Calculations on STF-type SiO2 at 309 K and 1.5 bar (SF6 alone) with our DFT code (PBE-D4) yield a heat of adsorption of 45.9 kJ/mol and an activation barrier for diffusion in the crystal of 3.69 RT.
With HSE06 defect energies in mass-action equilibrium, we obtain for Cu2O:Li (N_Li = 10^19 cm⁻³, T_growth = 1100 °C, anion share = 0.4) (remark: a lower limit) a log10 of the solubility limit in cm⁻³ of 21.50.
Calculations on P4 Rh6 Tm1 in No. 174 with r²SCAN yield a density of 9.66 g/cm3, an energy relative to competing phases of 41 meV/atom and a density of states at the Fermi level of 0.37 per eV per atom.
With r2SCAN+rVV10, we obtain for As1 F1 K1 Rh1 in No. 123 a total magnetic moment per atom of 0.00 μ_B/atom.
Calculations on the Pt–GaP(110) interface with our DFT code (PBE) yield an electron SBH of 1.50 eV, an ideal work of adhesion of 4.55 J/m2 and a slope parameter S of 0.042. In experiments on Pt on GaP, the Schottky barrier for electrons is 1.45 eV (300 K, n-type, chemically etched surface, photoresponse).
Calculations on Ga-doped Si (10^20.4 cm⁻³) grown at 400 °C with VASP (PBEsol with hybrid band edges) (remark: in holes, at the solubility limit) yield a base-10 logarithm of the doping limit per cm³ of 17.40.
Calculations on the F–Si–Si–Cl surface dimer under +1% strain with r2SCAN ΔSCF with a full core hole yield a Si 2p chemical shift for the right-hand atom of 0.73 eV.
With r²SCAN, we obtain for interstitial O (O(i)) in Cd2 O7 Rb10 in No. 2 an O binding energy (one added atom) of 1.24 eV, a lattice volume expansion due to a single oxygen interstitial of 2.6 Å^3 and a net spin moment change of the simulation cell after inserting one oxygen atom of 0.00 μ_B.
With r²SCAN, we obtain for the (201) surface of IrPtGe in Pnma a specific surface energy of 1.76 J/m2.
With r²SCAN, we obtain for Cu1 Ga1 in No. 12 an atomic volume of 13.9 Å^3/atom.
Calculations on Th(HPO3)2 in P-3m1 with r2SCAN+rVV10 yield a total magnetic moment per atom of 0.00 μ_B/atom.
Calculations on Al on 2-plane AlP on Si(110) with our DFT code (PBE) yield an electron SBH of 1.05 eV, a log₁₀ of the areal density of midgap states of 13.61 per eV and cm² and an ideal work of adhesion of 1.79 J/m2.
Calculations on aluminum-doped 4H-SiC with a doping concentration of 10^20 cm⁻³, annealed at 1200 °C after growth at 2200 °C, an anion share of 1 and a hydrogen pressure of 10^−1 bar with VASP (PBEsol) (remark: hydrogen from H2 or its compound with the anion, whichever gives it the lower chemical potential; in holes, at the solubility limit) yield a base-10 logarithm of the doping limit per cm³ of 20.70.
With r²SCAN, we obtain for S2 Ta3 in No. 4 an atomic volume of 19.1 Å^3/atom. Experimentally, S2 Ta3 (Aem2) has a volume of 18.05 Å³/atom (diffraction).
With our DFT code (r2SCAN), we obtain for WS2:Ta (N_Ta = 10^20.6 cm⁻³, T_growth = 950 °C, anion share = 0.3) (remark: in holes, at the solubility limit) a base-10 logarithm of the doping limit per cm³ of 20.72.
With r²SCAN, we obtain for Ag2 La1 Lu1 Pb2 in No. 156 an E_f of -0.50 eV per atom.
With r2SCAN+rVV10, we obtain for ThNi in Cmcm an atomic volume of 21.2 Å^3/atom. As measured, ThNi (Pnma) has a volume of 21.84 Å³/atom (diffraction).
Calculations on Cd2 O3 Rb2 in No. 14 with HSE yield a calculated smallest direct gap of 2.00 eV.
With HSE06+D3, we obtain for PbAsO3Cl in R-3 an E_f of -1.32 eV per atom.
With HSE06+D3, we obtain for PbO2 in P42/nmc a calculated electronic band gap of 0.57 eV. As measured, PbO2 (β, P42/mnm) has an optical gap of 1.7 eV.
Calculations on YSb2O4Cl in P4/mmm with r2SCAN+rVV10 yield an E_f of -2.28 eV per atom.
With r²SCAN, we obtain for a (11-20)-oriented Al2 Cu2 Ga1 surface in No. 164 a work function φ of 4.54 eV.
Calculations on wz-AlGaN2 (thickness t = 5 µm, doping N = 1.8 × 10¹⁶ cm⁻³) with Quantum ESPRESSO (PBE) yield a breakdown voltage of 1160 V, a critical breakdown field of 3.25 MV/cm, a log10 of the tunneling current at the breakdown voltage of -4.13 A/cm² and a hole-initiated impact ionisation threshold (Eth,h) of 3.90 eV.
With GGA-PBE, we obtain for the (001) surface of Ba2CaLaSi2 in P-4m2 a specific surface energy of 0.38 J/m2.